{"compound": "Sc4PdNi3", "space_group": "R-3m", "system": "-2% biaxial strain in the (0001) plane", "method": "r²SCAN", "average DOS within approximately ±0.2 eV of the Fermi level [states/eV per atom]": 0.647, "strain energy Es [meV/atom]": 8.228, "mean biaxial stress (tension positive) [GPa]": -3.946}
{"compound": "La2InGaC2O2", "space_group": "P3m1", "method": "r²SCAN", "elastic constant C13 [GPa]": 88.19, "elastic constant C33 [GPa]": 180.7, "elastic constant C44 [GPa]": 64.99, "VRH Poisson's ratio": 0.291, "polycrystalline longitudinal elastic wave velocity vl [km/s]": 5.658, "transverse acoustic velocity vT in polycrystalline form [km/s]": 3.072}
{"compound": "CdNiC₂O₆", "space_group": "R3̄", "method": "r²SCAN", "harmonic average of the effective mass of holes over crystal directions [m_e]": 1.810, "maximum spin magnetic moment on a single atom [μB]": 1.714}
{"compound": "TlNiAlF₆ (thallium nickel aluminum fluoride)", "space_group": "P312", "system": "+3.6% biaxial strain in the (0001) plane", "method": "HSE", "remark": "doubtful: two programs disagree under PBEsol", "theoretical Eg [eV]": 5.56}
{"compound": "InScGe₂O₇", "space_group": "C2", "method": "MACE-MPA-0+D3(BJ) (machine-learned potential)", "bulk modulus B [GPa]": 138}
{"compound": "Mn₂IrCo₂PdGa₂", "space_group": "P4̄m2", "system": "at 8 GPa", "method": "optB86b-vdW", "average DOS within approximately ±0.2 eV of the Fermi level [states/eV per atom]": 0.372, "degree of spin polarisation around EF [%]": 56.57, "maximum spin magnetic moment on a single atom [μB]": 3.200}
{"compound": "intermetallic Ca₈Pd₅AuZn₂", "space_group": "Fmm2", "system": "Fmm2 order with 50% unlike pairs", "method": "r²SCAN", "formation enthalpy [eV per atom]": -0.61}
{"compound": "Ba₂ScNbO₆ (barium scandium niobium oxide)", "space_group": "Amm2", "system": "-1.5% biaxial strain in the (010) plane", "method": "GGA-PBEsol", "lowest zone-center optical phonon frequency (negative if imaginary) [cm^-1]": 86.70}
{"compound": "Sr2Y2O2S3", "space_group": "C2/m", "system": "on the lattice of Sr2Bi2O2S3", "method": "r²SCAN", "remark": "doubtful", "harmonic average of the effective mass of holes over crystal directions [m_e]": 0.697}
{"compound": "Fe3Pd2Ni", "space_group": "C2/m", "system": "at 9 GPa", "method": "r²SCAN", "theoretical Eg [eV]": 0.00}
{"compound": "CoB2O4", "space_group": "C2/c", "system": "spins 90° spiral", "method": "GGA-PBEsol", "maximum spin magnetic moment on a single atom [μB]": 2.526, "ΔE with respect to the parallel-spin start [meV per Co atom]": 129.5}
{"compound": "intermetallic Ca₂PtNi₃", "space_group": "R3̄m", "method": "HSE", "lowest zone-center optical phonon frequency (negative if imaginary) [cm^-1]": 113.8}
{"compound": "Sn3CdS4", "space_group": "Pm-3m", "system": "-1.6% biaxial strain in the (001) plane", "method": "MACE-MPA-0 (machine-learned potential)", "strain energy Es [meV/atom]": 4.682, "mean biaxial stress (tension positive) [GPa]": -2.020}
{"compound": "Ba₂HfSTe₂Se", "space_group": "Immm", "method": "CHGNet 0.3.0 (machine-learned potential)", "volume per atom [Å³/atom]": 33.4}
{"compound": "1T-palladium diselenide", "space_group": "P3̄m1", "system": "-2.4% uniaxial strain along [0001]", "method": "HSE12s", "theoretical Eg [eV]": 0.00, "measured": "unstrained PdSe2 (layered pentagonal, Pbca): band gap = 0.5 eV (optical transmission and reflection)"}
{"compound": "GaAlSe2", "space_group": "P-6m2", "system": "-3% biaxial strain in the (0001) plane", "method": "r2SCAN+rVV10", "theoretical Eg [eV]": 1.64}
{"compound": "In₃Al₂As₂Sb₃", "space_group": "Cm", "system": "+2% biaxial strain in the (001) plane", "method": "HSE", "theoretical direct band gap [eV]": 0.718, "strain energy Es [meV/atom]": 7.427, "mean biaxial stress (tension positive) [GPa]": 1.825}
{"compound": "Hf3Zr3CoSb2", "space_group": "P-62m", "method": "PET-OMat-S (machine-learned potential)", "Voigt–Reuss–Hill shear modulus [GPa]": 58.92, "E_VRH [GPa]": 151.0, "elastic constant C11 [GPa]": 189.8, "elastic constant C12 [GPa]": 71.96, "elastic constant C13 [GPa]": 87.91, "elastic constant C33 [GPa]": 162.0}
{"compound": "lutetium polonide (LuPo)", "space_group": "P6₃/mmc", "method": "GGA-PBEsol", "lowest zone-center optical phonon frequency (negative if imaginary) [cm^-1]": 73.16}
{"compound": "Au6Sn2Bi3Sb", "space_group": "Amm2", "system": "+1.6% uniaxial strain along [001]", "method": "r²SCAN", "a-axis length [Å]": 5.773, "b [Å]": 5.770, "lattice parameter c [Å]": 17.77, "ρ [g/cm3]": 12.16, "average nearest-neighbour interatomic distance [Å]": 2.864, "shortest Bi–neighbor distance in the first coordination shell [Å]": 2.861}
{"compound": "Ti₃Pt₃GeSi₂", "space_group": "Imm2", "method": "HSE", "theoretical Eg [eV]": 1.69}
{"compound": "intermetallic Zr₂Ir₂Al₃Ga", "space_group": "Cm", "system": "+2% biaxial strain in the (010) plane", "method": "GGA-PBEsol", "theoretical Eg [eV]": 0.00}
{"compound": "intermetallic Mg₃Y₄Ga", "space_group": "P4/mmm", "method": "GGA-PBEsol", "volume per atom [Å³/atom]": 25.3}
{"compound": "intermetallic CaAu₂Sn₇", "space_group": "I4/mmm", "method": "HSE12", "volume per atom [Å³/atom]": 26.2}